Hf4Si3Ge [#65] by PBE → density of states within about 0.2 eV of the Fermi level 0.458 states/eV per atom
Pt [#225] by CHGNet 0.3.0 (machine-learned potential) → shear modulus (Hill average) 27.38 GPa, Young's modulus (Hill average) 79.08 GPa, elastic constant C11 256.3 GPa, elastic constant C12 226.6 GPa, elastic constant C44 41.19 GPa, Poisson's ratio (Hill average) 0.444 [lab value: shear modulus = 61 GPa (fcc, commercial purity), Young's modulus = 168 GPa (fcc), C11 = 347 GPa (fcc), C12 = 251 GPa (fcc), C44 = 76.5 GPa (fcc), Poisson's ratio = 0.39 (298 K, annealed)]
GeSi2O6 [#21] by rSCAN → electron effective mass 0.54 m_e
Ta2Si2CGe3 [#35], at 8 GPa by LDA → volume 14.5 Å³/atom
Sn2CuAu [#156], -1% uniaxial strain along [0001] by r2SCAN → density of states within about 0.4 eV of the Fermi level 0.314 states/eV per atom, uniaxial stress, positive in tension -1.550 GPa
Pt3Se4Te2 [#156] by rev-vdW-DF2 → lattice constant a 3.892 Å, lattice constant c 15.04 Å, density 9.730 g/cm³, mean distance to the nearest neighbour 2.596 Å, shortest distance from Te to its first shell of neighbours 2.653 Å, longest distance from Te to its first shell of neighbours 2.659 Å
GaCuBaP2 [#119] by PBEsol → lattice constant a 3.892 Å, lattice constant c 13.01 Å, density 5.603 g/cm³, mean distance to the nearest neighbour 2.599 Å, shortest distance from Ga to its first shell of neighbours 2.426 Å, longest distance from Ga to its first shell of neighbours 2.426 Å
Ta2NbTiN4 [P3m1], +1% biaxial strain in the (0001) plane, other dimensions held by PBEsol → mean distance to the nearest neighbour 2.179 Å, shortest distance from Ti to its first shell of neighbours 2.149 Å, longest distance from Ti to its first shell of neighbours 2.171 Å
TaLiO3 [#167], -1.5% uniaxial strain along [1-100] by PBEsol → calculated band gap 3.28 eV [lab value: unstrained TaLiO3 (R3c): band gap = 4.6 eV]
FeLiNO4 [#19] by r2SCAN → largest spin moment on one atom 3.620 μB
alpha-Fe, -3.6% uniaxial strain along [001] by PBEsol → volume 10.7 Å³/atom [lab value: unstrained Fe (Im-3m): volume = 11.64 Å³/atom (10 K, diffraction)]
GaInS2 [#187] by PET-OMat-S+D3(BJ) (machine-learned potential) → elastic constant C44 10.77 GPa
MnTaZr [#74] by PBE → formation energy -0.14 eV/atom
MoTi2HfN4 [#156], at 1.5 GPa by SCAN → density of states within about 0.2 eV of the Fermi level 0.541 states/eV per atom
GaIn3N4 [#156], +1% biaxial strain in the (0001) plane by PBEsol → strain normal to the (0001) plane -0.697 %
NbTaRb2O6 [#25], at 10 GPa by PBEsol → volume 12.5 Å³/atom
orthorhombic SiSe2, +0.75% biaxial strain in the (001) plane by CHGNet 0.3.0+D3(BJ) (machine-learned potential) → energy relative to the unstrained cell 0.255 meV/atom, mean in-plane stress, positive in tension 0.208 GPa
NiPtNb2Si2 [#11] by MACE-MPA-0 (machine-learned potential) → formation energy -0.78 eV/atom
Ga2Li [#225] by PBE → lowest optical phonon at the zone centre (negative if imaginary) 102.9 cm⁻¹
PbRb2O3 [#63], +1.6% uniaxial strain along [100] by LAK → calculated smallest direct gap 1.784 eV
GeSi5 [#44] by WC (remark: doubtful: it includes the strain energy of another functional's geometry) → formation energy 0.01 eV/atom
NbTi4N5 [#12] by GFN1-xTB (tight binding) → lowest optical phonon at the zone centre (negative if imaginary) 119.2 cm⁻¹
AlB3N2P2 [#156] by PBE+D3(BJ) → density of states within about 0.2 eV of the Fermi level 0.158 states/eV per atom
TiMoN2 [#160] by PBEsol → formation energy -0.92 eV/atom
NbP [I41md], +0.8% uniaxial strain along [110] by r2SCAN → lattice constant a 3.349 Å, lattice constant c 11.42 Å, density 6.427 g/cm³, mean distance to the nearest neighbour 2.540 Å, shortest distance from Nb to its first shell of neighbours 2.540 Å, longest distance from Nb to its first shell of neighbours 2.559 Å [lab value: unstrained NbP (I41md): a = 3.332 Å; unstrained NbP (β, I41md): density = 6.48 g/cm³]
Nb3TaS8 [#10], +2% biaxial strain in the (001) plane, other dimensions held by PBE+D3(BJ) → density of states within about 0.4 eV of the Fermi level 0.516 states/eV per atom, energy relative to the unstrained cell 8.389 meV/atom, mean in-plane stress, positive in tension 3.637 GPa
β-Sn3N4, -2% biaxial strain in the (0001) plane by revPBE+D3(BJ) → volume 16.7 Å³/atom
Pd4Ba2PAs3 [#99], -1% biaxial strain in the (110) plane by PBE → calculated band gap 0.00 eV
AgCo6 [#164] by PBEsol → density 9.658 g/cm³, mean distance to the nearest neighbour 2.423 Å, lattice constant a 2.529 Å, lattice constant c 28.64 Å, mean distance from the Ag site to its 12 nearest neighbours 2.642 Å
TaHf2CN2 [#6] by PBEsol → density of states within about 0.4 eV of the Fermi level 0.277 states/eV per atom
MoW2 [#164] by PBEsol → lattice constant a 4.451 Å, lattice constant c 2.724 Å, density 16.47 g/cm³, mean distance to the nearest neighbour 2.724 Å, shortest distance from Mo to its first shell of neighbours 2.724 Å, longest distance from Mo to its first shell of neighbours 2.724 Å
Zn2AuNi2Ti [#99], -0.8% biaxial strain in the (100) plane by PBE (remark: doubtful) → energy relative to the unstrained cell 0.545 meV/atom